Simulation summary

HSE run on ErGeS (P4/nmm) finished: magnetization M = 1.00 μB/atom
optB86b-vdW run on TiCu3In2 (P4/mmm, No. 123) finished: magnetization M = 0.12 μB/atom
HSE12 run on ErPtBi (F-43m) finished: magnetization M = 1.00 μB/atom
optB88-vdW run on Pt2Co3 (R-3m, No. 166), lattice fixed to that of Pt2Cu3 finished: magnetization M = 1.17 μB/atom
LDA run on HfZr2VN4 (Pmmm, No. 47), lattice fixed to that of HfZr2TiN4 finished: magnetization M = 0.00 μB/atom
GAM run on Co4Pt (Immm), on the lattice of Co4Ni finished: magnetization M = 1.50 μB/atom
BLYP run on Ir2CoNi (C2/m, No. 12), [100] axis strained uniaxially by +1.5% finished: magnetization M = 0.65 μB/atom
rev-vdW-DF2 run on MnRh2Sn (I4/mmm) finished: magnetization M = 0.00 μB/atom [experimental value: MnRh2Sn (L2_1, Fm-3m): saturation moment per atom 0.775 μB]
HSE06+D3(BJ) run on CuSeO3 (P-1), at 6 GPa (remark: not the ground state) finished: magnetization M = 0.20 μB/atom [experimental value: CuSeO3 (Pnma) at ambient pressure: saturation moment per atom 0.14 μB (powder, magnetometry)]
vdW-DF-C09 run on ScTiCo2 (I4/mmm) finished: magnetization M = 0.21 μB/atom
MVS run on CoCrF6 (R-3, No. 148) (remark: not the ground state) finished: magnetization M = 0.79 μB/atom
HSE run on MnCo3Ga4 (P4/mmm), +2% uniaxial strain along [001] finished: magnetization M = 0.88 μB/atom
revPBE0 run on CaCdVO4 (Cm, No. 8) finished: magnetization M = 0.14 μB/atom
r²SCAN+rVV10 run on Heusler MnRu2Sn (remark: not the ground state) finished: magnetization M = 0.80 μB/atom
PBEsol+SOC run on Fe2Co (I4/mmm, No. 139), under 4 GPa finished: magnetization M = 2.32 μB/atom
AM05 run on TiAu2 (I4/mmm) finished: magnetization M = 0.08 μB/atom
GGA-PBEsol run on Hf5VPd4 (Cmmm, No. 65) finished: magnetization M = 0.12 μB/atom
HSE run on L21 HfCo2Ga finished: magnetization M = 0.74 μB/atom [experimental value: saturation moment per atom 0.135 μB (at 4.2 or 5 K)]
r²SCANh run on FrOsF6 (R-3m, No. 166), biaxially strained by +2% in the (10-10) plane, cell otherwise fixed finished: magnetization M = 0.38 μB/atom
r²SCAN run on Sr2RuAlO6 (Fm-3m, No. 225) (remark: not the ground state) finished: magnetization M = 0.30 μB/atom
HSE run on NbAg2Cu (P4/mmm, No. 123), lattice fixed to that of NbRu2Cu finished: magnetization M = 0.75 μB/atom
GGA-PBEsol run on FePtSi2 (P4/mmm) finished: magnetization M = 0.34 μB/atom
r²SCAN run on Fe4Al3 (I4/mmm, No. 139), [001] axis strained uniaxially by +4.5% finished: magnetization M = 1.34 μB/atom
r²SCAN run on corundum V2O3 (R-3c), +2% biaxial strain in the (11-20) plane, other dimensions held finished: magnetization M = 0.80 μB/atom
GGA-PBEsol run on TiCo2Pt (P4/mmm, No. 123) (remark: doubtful: the run may have ended in a false, metastable or unconverged electronic or spin state) finished: magnetization M = 0.37 μB/atom
HISS run on B2 CoHf (Pm-3m, No. 221), lattice fixed to that of CoIn finished: magnetization M = 0.50 μB/atom
rVV10 run on WV2S2Se4 (Cm, No. 8), lattice fixed to that of WMo2S2Se4 finished: magnetization M = 0.15 μB/atom
WC run on Mn3Mo (Immm, No. 71) finished: magnetization M = 0.86 μB/atom
PBEsol+SOC run on CuAlF6 (R-3, No. 148) finished: magnetization M = 0.25 μB/atom
r²SCAN run on LuCo2 (I41/amd, No. 141) finished: magnetization M = 0.73 μB/atom
r²SCAN+rVV10 run on L12 CrPd3 (remark: not the ground state) finished: magnetization M = 0.79 μB/atom
LDA run on HfMnAu4 (P4/mmm, No. 123), under 8 GPa finished: magnetization M = 0.65 μB/atom